RbAgBr2 (P4/mmm); HSE06@PBE; computed band gap: 2.36 eV
caesium auride (No. 221), +0.8% biaxial strain in the (110) plane; HSE06@PBE; computed band gap: 1.00 eV [experiment: unstrained CsAu (Pm-3m): band gap 2.5 eV]
antifluorite Rb2S (Fm-3m); DFT-r2SCAN; computed band gap: 2.37 eV
WSiC2 (No. 115); DFT-r2SCAN; computed band gap: 0.00 eV